DFT results

| Crystal | Symmetry | System | lab value | Functional | Volume calculated with the PBEsol functional [Å^3/atom] | E_f (PBEsol) [eV per atom] |
|---|---|---|---|---|---|---|
| calcium mercury oxide (CaHgO₂) | R3̄m | compare: mixture | - | PBEsol | 16.99 | -1.814 |
| titanium nitride (Ti₄N₅) | I4/m | compare: mixture | - | PBEsol | 9.96 | -1.649 |
| SrGeTeO₆ | P312 | compare: elements | volume 13.34 Å³/atom (diffraction) | PBEsol | 13.50 | -1.886 |